Hf3ZrS6Se2 (Pm)
functional: PBE+D3(BJ)
lattice constant a: 6.298 Å
lattice constant b: 3.641 Å
lattice constant c: 11.69 Å
density: 6.052 g/cm³
mean distance to the nearest neighbour: 2.561 Å
β of the conventional cell: 90.49 °

C4HfNb2Ti (C2/m, no. 12), (001)-plane biaxial strain: +1.2%
functional: GGA-PBEsol
longest distance from Hf to its first shell of neighbours: 2.276 Å
strain normal to the (001) plane: -0.586 %

Mn2NAs (P-6m2)
functional: GGA-PBEsol
density of states within about 0.2 eV of the Fermi level: 0.797 states/eV per atom
mean Fermi velocity: 2.315 10⁵ m/s
spin polarisation near the Fermi level: -5.01 %
largest spin moment on one atom: 1.036 μB

Fe2La2SnZn3 (Cmcm, no. 63)
functional: GGA-PBE
largest spin moment on one atom: 2.450 μB

Pd3Cu3Sn2 (R-3m), on the lattice of Co3Cu3Sn2
functional: GGA-PBE
mean distance to the nearest neighbour: 2.549 Å
mean distance from the Pd site to its first shell of neighbours: 2.759 Å

Si4Ti3Zr (Cc, no. 9), (001)-plane biaxial strain: +0.75%
functional: GGA-PBE
lattice constant a: 7.428 Å
lattice constant b: 13.45 Å
lattice constant c: 6.291 Å
density: 4.546 g/cm³
mean distance to the nearest neighbour: 2.510 Å
shortest distance from Ti to its first shell of neighbours: 2.588 Å

In2N5Sc3 (I4/mmm, no. 139), (001)-plane biaxial strain: -1%
functional: revTPSS
volume: 11.9 Å³/atom

As2Ga3P (P3m1, no. 156)
functional: PET-MAD-S 1.6+D3(BJ) (machine-learned potential)
bulk modulus: 70 GPa

laitakarite (Bi4Se3), (11-20)-plane biaxial strain: +3%
functional: PBE+D3(BJ)
lattice constant c: 40.70 Å
density: 8.228 g/cm³
mean distance to the nearest neighbour: 2.964 Å
shortest distance from Se to its first shell of neighbours: 2.896 Å
longest distance from Se to its first shell of neighbours: 3.126 Å
strain normal to the (11-20) plane: -2.143 %
experimental value: unstrained Bi4Se3 (R-3m): a = 4.27, c = 40 Å (diffraction)

Si2TaTi (Pmmm, no. 47)
functional: GGA-PBE
energy of formation: -0.39 eV/atom

GaO3Sc (R32, no. 155), lattice fixed to that of GaAlO3
functional: PBEsol0
calculated smallest direct gap: 7.501 eV

BrCl2Cu3 (I4/mmm, no. 139)
functional: GFN1-xTB (tight binding)
volume: 17.8 Å³/atom